According to r2SCAN, Mg2Sn2Y (Cmcm) has a first-neighbor distance r(Mg–Sn) of 2.97 Å, a minimum Sn–Sn interatomic distance of 3.13 Å and a first-neighbor distance r(Y–Sn) of 3.20 Å.
According to HSE06, CaHfN4Y2 (P2/m) has a calculated minimum vertical gap between the valence and conduction bands of 0.49 eV, a calculated fundamental gap including spin–orbit effects of 0.48 eV and a calculated Eg^dir (with SOC) of 0.48 eV.
According to r2SCAN, Ba2Zn2(PO4)2(TeO3) (P21/c) has an average volume per atom of 14.9 Å3/atom.
According to r2SCAN, Ga3Mg3Pd2Pt (P-62m) has an energy width ΔE of the hyperbolic window of 0.00 eV and an average interband dielectric loss factor ε″ over the 800–2500 nm band of 71.
According to r2SCAN, IrNb (P2_1/m) has an average volume per atom of 16.1 Å3/atom. Experiment gives IrNb (P4/mmm) a volume of 15.68 Å³/atom (diffraction).
According to r2SCAN, Al4HfRu5 (P4/mmm) has a DOS at the Fermi level (SOC included) of 0.68 per eV per atom and a cohesive energy Ec including the spin-orbit interaction of 5.81 eV/atom.
At the r²SCAN + SOC level, RaSrTe2 (R-3m) shows a SO split-off energy of 0.88 eV, a spin splitting ΔEVB of 0.00 meV, a valence-band linear Rashba/Dresselhaus spin-splitting coefficient of 0.00 eV Å, a CB spin splitting of 0.00 meV and a spin-splitting coefficient αCB of 0.00 eV Å.
At the r2SCAN level, Co4Hf2P3 (P-62m) shows a DOS at EF of 0.36 per eV per atom.
At the HSE06 level, NiRuF6 (R-3) shows a magnitude of the largest Ni magnetic moment within atomic spheres of 1.75 μ_B and a magnitude of the largest Ru magnetic moment within atomic spheres of 1.22 μ_B.
At the r2SCAN level, MgAg12In3 (P4/mmm) shows a calculated band gap of 0.00 eV.
According to r2SCAN, Sr2LaAg2 (P4/mbm) has a reflectance at a wavelength of 450 nm of 53 %, a reflectance at a wavelength of 550 nm of 59 %, a reflectance at a wavelength of 633 nm of 58 % and a reflectance at a wavelength of 650 nm of 58 %.
At the r2SCAN level, HfTi3Bi3 (R-3) shows an average QTAIM charge of Hf of 1.16 e, an average QTAIM charge of Ti of 0.82 e and an average QTAIM charge of Bi of -1.20 e.